First-principles data

We ran HSE06@PBE on B-Nb2O5 [C2/c] and found that its calculated smallest valence-to-conduction band gap at the same k-point is 4.710 eV. Experimentally, Nb2O5 (orthorhombic T-phase, Pbam) has a band gap of 3.42 eV (powder, UV-vis spectroscopy). We ran PBEsol on Ga2GeIn2Te5 [R3m] (-1.5% equibiaxial strain in (0001), other strain components zero) (remark: doubtful) and found that its ΔE vs. the undeformed cell is 4.473 meV per atom. We ran PBEsol on α-titanium and found that its V/N is 16.7 A^3/atom. As measured, it has a volume of 17.66 Å³/atom (diffraction). We ran PBE on hafnium silicate (HfSiO4) [Cmmm] (biaxially strained by -1% in the (001) plane) (remark: without LO-TO splitting) and found that its ω_max(Γ) is 852 cm^-1. In the lab, unstrained HfSiO4 (I41/amd) shows a highest zone-centre phonon of 1022 cm⁻¹ (powder, Raman spectroscopy). When Al2NP [P-3m1] is calculated with LDA, the V/N is 11.3 A^3/atom. We ran PBEsol on Ge3Si5V2W2 [Pm] and found that its formation energy from the elements is -0.34 eV atom⁻¹. We ran PBE on AlInO3 [R32] (remark: doubtful: it includes the strain energy of another functional's geometry) and found that its formation energy from the elements is -2.15 eV atom⁻¹. We ran PBE on Co8IrRh [P3m1] and found that its V/N is 11.8 A^3/atom. When Cu3Pd3Sn2 [R-3m] is calculated with SevenNet-l3i5 (machine-learned potential), the formation energy from the elements is -0.24 eV atom⁻¹. We ran PBE on In2GaP3 [P3m1] and found that its V/N is 24.5 A^3/atom. When As2CaCr2O10 [Fddd] is calculated with PBE+U, the total magnetic moment per atom is 0.27 μB per atom. When HfNbO8V2 [C2/m] (+2.4% equibiaxial strain in (100), other strain components zero) is calculated with RPBE, the max. atomic spin moment m_s is 1.504 μB. When NaNbS2 [P63/mmc] (-2.25% biaxial strain in the (0001) plane) is calculated with GW (G0W0 from PBE), the calculated smallest valence-to-conduction band gap at the same k-point is 1.815 eV. We ran MACE-MPA-0 (machine-learned potential) on a free-standing 2D crystal of niobium diselenide (NbSe2) (ε_biax = +3.6% in plane) and found that its softest optical mode frequency at q = 0 (negative if unstable) is 107.3 cm^-1. When 21R-SiC [R3m] (+2.4% biaxial strain in the (0001) plane) is calculated with GFN1-xTB (tight binding), the calculated VBM–CBM gap is 2.11 eV. Experimentally, unstrained SiC (21R, R3m) has a band gap of 2.86 eV (4.2 K, indirect, exciton gap (exciton binding energy not added)). We ran PBEsol on AlLa2O6Sc [P4/mmm] (pressure: 1.5 GPa) and found that its V/N is 11.8 A^3/atom. When AlTa [P-6m2] is calculated with PBEsol, the D(E) averaged from about 0.2 eV below to about 0.2 eV above E_F is 0.490 states/eV per atom and the relative energy E_rel (reference: C2/m structure) is -64.72 meV per atom. When C11b PdTi2 is calculated with LDA, the V/N is 15.1 A^3/atom. Measurements on PdTi2 (I4/mmm) find a volume of 16.00 Å³/atom (diffraction). When C2MoSi [P3m1] (biaxially strained by -1.5% in the (0001) plane) is calculated with r²SCAN, the ε_⊥ (normal to the (0001) plane) is 0.930 %. We ran PBEsol+D3 on AgNO2 [Imm2] (remark: without LO-TO splitting) and found that its ω_max(Γ) is 1266 cm^-1. When FeMnNi6 [P4/mmm] (biaxially strained by -2.4% in the (110) plane) is calculated with PET-OMat-S (machine-learned potential), the V/N is 10.8 A^3/atom. When hcp Ru [P63/mmc] is calculated with optB86b-vdW, the V/N is 13.5 A^3/atom. Measurements on it find a volume of 13.55 Å³/atom (diffraction). We ran LDA on CdPbSeTe [R3m] (uniaxial ε_[0001] = +1.6%, ε_⊥ = 0) (remark: without LO-TO splitting) and found that its ω_max(Γ) is 131 cm^-1. When Nb7MoN8 [Pmm2] is calculated with PET-OMat-S (machine-learned potential), the bulk modulus K is 326 GPa. When lithium peroxide (LiO) [P-62m] is calculated with PBE (remark: without LO-TO splitting), the ω_max(Γ) is 861 cm^-1. When LiO (P63/mmc) is measured, the highest zone-centre phonon is 790 cm⁻¹ (powder, Raman). We ran PBE on AlGa3O6 [R3] (biaxially strained by +2% in the (0001) plane) and found that its calculated smallest valence-to-conduction band gap at the same k-point is 2.808 eV. Experimentally, Al0.5Ga1.5O3 (alloy, monoclinic beta, C2/m) has a band gap of 5.15 eV (film, XPS energy loss onset). When alpha-SnO [P4/nmm] (+3% biaxial strain in the (001) plane) is calculated with PBE+D3(BJ), the softest optical mode frequency at q = 0 (negative if unstable) is 104.2 cm^-1. We ran PBE+D3(BJ) on MoNbSe8W2 [Pmm2] and found that its V/N is 20.1 A^3/atom. We ran GW (G0W0 from LDA) on CaF3Li [Pm-3m] and found that its calculated smallest valence-to-conduction band gap at the same k-point is 10.71 eV. We ran PBE on O5SbTa [I4mm] (remark: without LO-TO splitting) and found that its ω_max(Γ) is 969 cm^-1. When CdCoSe2 [Cm] is calculated with MACE-MPA-0 (machine-learned potential), the polycrystalline shear modulus in the Voigt-Reuss-Hill approximation is 9.59 GPa, the aggregate Young's modulus Y (VRH) is 26.34 GPa, the max. Γ phonon freq. (computed cell) is 202.1 cm^-1, the isotropic Poisson ratio (VRH) is 0.373, the longitudinal acoustic velocity (polycrystalline average) is 2.908 km s⁻¹ and the polycrystalline transverse sound velocity is 1.308 km s⁻¹. When sellaite (magnesium fluoride) (biaxially strained by +1% in the (001) plane) is calculated with GW (G0W0 from PBE), the calculated VBM–CBM gap is 11.30 eV. Experiment gives unstrained MgF2 (P42/mnm) an optical gap of 11.8 eV (single crystal, approximate one-photon absorption edge).